Simulation summary

Task: estimate the PET-OMat-S (machine-learned potential) result for InGa₇Al₂As₁₀ (#6).
Answer: volume per atom 24.3 Å³/atom

Q: What does PET-MAD-S 1.6 (machine-learned potential) give for Ti₂VC₃ (#71)?
A: The volume per atom is 9.8 Å³/atom.

Q: What does PET-OMat-S (machine-learned potential) give for FeIrAl2 (Fm-3m)?
A: The volume per atom is 12.8 Å³/atom.

Task: estimate the PBE+U result for Hf3TiO8 (I-42m).
Answer: volume per atom 11.2 Å³/atom

Task: estimate the MACE-MPA-0+D3(BJ) (machine-learned potential) result for ordered Hf₀.₇₅Zr₀.₂₅O₂ (#1).
Answer: volume per atom 11.2 Å³/atom

Task: estimate the MACE-MPA-0 (machine-learned potential) result for Ti₂Mo₅ (#12).
Answer: volume per atom 15.9 Å³/atom

Task: estimate the PBEsol+D3(BJ) result for InSbSTe2 (R3m).
Answer: volume per atom 26.6 Å³/atom

Q: What does PET-OMat-S (machine-learned potential) give for Fe₃NiB₄ (#6)?
A: The volume per atom is 7.9 Å³/atom.

Q: What does PET-OMAD-S (machine-learned potential) give for beta-brass (CuZn) (Pm-3m)?
A: The volume per atom is 12.3 Å³/atom.
In the lab, it shows a volume of 12.77 Å³/atom (diffraction).

Task: estimate the rigid-ion Morse (force field) result for MgSiO3 (R32).
Answer: volume per atom 9.1 Å³/atom
As measured, MgSiO3 (Pbca) has a volume of 10.41 Å³/atom (diffraction).

Q: What does PET-MAD-S 1.6 (machine-learned potential) give for Cd5S4Se (Imm2)?
A: The volume per atom is 26.0 Å³/atom.

Task: estimate the MACE-MPA-0+D3(BJ) (machine-learned potential) result for Sc6TaNbO14 (C2).
Answer: volume per atom 11.8 Å³/atom

Task: estimate the PET-OMat-S (machine-learned potential) result for Cs₂CdHgBr₆ (#225).
Answer: volume per atom 36.2 Å³/atom

Q: What does DFT (PBEsol) give for InP?
A: The volume per atom is 25.3 Å³/atom.
Experiment gives it a volume of 25.41 Å³/atom (diffraction).

Task: estimate the DFT (PBE) result for Li₉Si₄ (#194).
Answer: volume per atom 15.1 Å³/atom

Q: What does PBE+D3(BJ) give for WMoS₂Te₂ (#6)?
A: The volume per atom is 21.2 Å³/atom.